| Compound | Space group | System | experiment | Functional | Remark | Result |
|---|---|---|---|---|---|---|
| CuAlTeSe | Cc, no. 9 | - | - | DFT-r2SCAN | - | strongest IR peak position 335 cm⁻¹; integrated intensity of the strongest infrared absorption band 239 km/mol; total integrated IR intensity 910 km/mol; frequency of the highest polar LO mode 363 cm⁻¹ |
| Lu5Y3O12 | I2_12_12_1, no. 24 | at 600 K | - | DFT-r2SCAN | - | κ_lat (a axis) 5.4 W m-1 K-1; b-axis lattice thermal conductivity 5.2 W m-1 K-1; LTC along the c-axis 5.2 W m-1 K-1 |
| NiSb2O6 | P42/mnm | Sb 3d core level, reference: antimony, in space group 166 | - | DFT-r2SCAN | - | core-electron binding energy (CEBE) measured from the VB top 529.35 eV; binding energy shift ΔE_B 1.15 eV; core-level shift in the initial-state approximation -0.45 eV; final-state relaxation component of ΔBE 1.60 eV |
| NaCuO2 | C2/m, no. 12 | conduction electrons | - | r2SCAN + spin-orbit coupling | The undoped crystal's own electrons and holes change the coefficient by 10 μV/K or more up to 10¹⁸ per cm³ at 600 K and up to 10¹⁹ at 900 K, and the second set's often at heavier doping and lower temperature too. Those values hang on the gap, and on giving electrons and holes the same relaxation time. r2SCAN usually makes a gap too narrow. HSE06 gives these bands a gap of 2.52 eV | thermoelectric power (TEP) at 600 K with doping of 1e+18 per cubic centimetre -681 μV/K; thermoelectric power (TEP) at 600 K with doping of 1e+19 per cubic centimetre -496 μV/K; thermoelectric power (TEP) at 600 K with doping of 1e+20 per cubic centimetre -302 μV/K; thermoelectric power (TEP) at 600 K with doping of 1e+21 per cubic centimetre -137 μV/K |
| Eu2CdAs2 | Cmc2_1, no. 36 | - | volume = 28.06 Å³/atom (150 K, diffraction) | r2SCAN+rVV10 | - | V/N 26.6 Å³/atom |
| LiH2AsO4 | Pna2_1, no. 33 | - | - | DFT-r2SCAN | - | per-axis rms displacement of Li atoms from equilibrium at 298 K 0.126 Å; per-axis rms displacement of H atoms from equilibrium at 298 K 0.166 Å; per-axis rms displacement of As atoms from equilibrium at 298 K 0.106 Å; per-axis rms displacement of O atoms from equilibrium at 298 K 0.136 Å |
| Y2RhIrAl | Imm2, no. 44 | - | - | PBEsol + spin-orbit coupling | - | superconducting gap parameter Δ 0.072 meV; London penetration depth λ_L 78 nm; coherence length ξ 760 nm; phonon-enhanced Sommerfeld coefficient 8.5 mJ/(K² mol of formula units); N(E_F) for both spins 0.50 per eV per atom; plasma frequency ω_p 3.0 eV |
| KSmTe2 | R-3m, no. 166 | conduction electrons | - | r2SCAN + spin-orbit coupling | - | thermoelectric power (TEP) at 900 K with doping of 1e+18 per cubic centimetre -675 μV/K; thermoelectric power (TEP) at 900 K with doping of 1e+19 per cubic centimetre -480 μV/K; thermoelectric power (TEP) at 900 K with doping of 1e+20 per cubic centimetre -285 μV/K; thermoelectric power (TEP) at 900 K with doping of 1e+21 per cubic centimetre -117 μV/K |
| Ba2AgBi | Fm-3m, no. 225 | mobile holes (h⁺) | - | HSE06 + spin-orbit coupling | - | thermoelectric power (TEP) at 600 K with doping of 1e+18 per cubic centimetre -14 μV/K; thermoelectric power (TEP) at 600 K with doping of 1e+19 per cubic centimetre 152 μV/K; thermoelectric power (TEP) at 600 K with doping of 1e+20 per cubic centimetre 187 μV/K; thermoelectric power (TEP) at 600 K with doping of 1e+21 per cubic centimetre 79 μV/K |
| Sn2SeS | Pmn2_1, no. 31 | - | - | r2SCAN+rVV10 and r2SCAN | - | largest longitudinal piezoelectric stress constant 0.35 C m⁻²; piezoelectric coefficient d_33 maximized over crystal orientation 14.4 pC/N; maximum piezoelectric strain constant in shear 17.0 pC/N; magnitude of the hydrostatic piezoelectric coefficient d_h 3.5 pC/N; maximum longitudinal piezoelectric voltage coefficient g_33* 63.3 mV m/N; maximum thickness-mode electromechanical coupling coefficient k_t² 1.0 % |
| BiAlTeO6 | P-31c, no. 163 | mobile holes (h⁺) | - | HSE06 + spin-orbit coupling | - | thermoelectric power (TEP) at 600 K with doping of 1e+18 per cubic centimetre 591 μV/K; thermoelectric power (TEP) at 600 K with doping of 1e+19 per cubic centimetre 394 μV/K; thermoelectric power (TEP) at 600 K with doping of 1e+20 per cubic centimetre 209 μV/K; thermoelectric power (TEP) at 600 K with doping of 1e+21 per cubic centimetre 98 μV/K |
| Ca6Sn2NF | Fm-3m, no. 225 | at 300 K | - | DFT-r2SCAN | - | third- to second-order force ratio F_3/F_2 in percent at classical thermal displacements 15; four-phonon percentage of the total scattering rate of heat-carrying phonons 16; off-diagonal contribution to lattice thermal conductivity in percent 8 |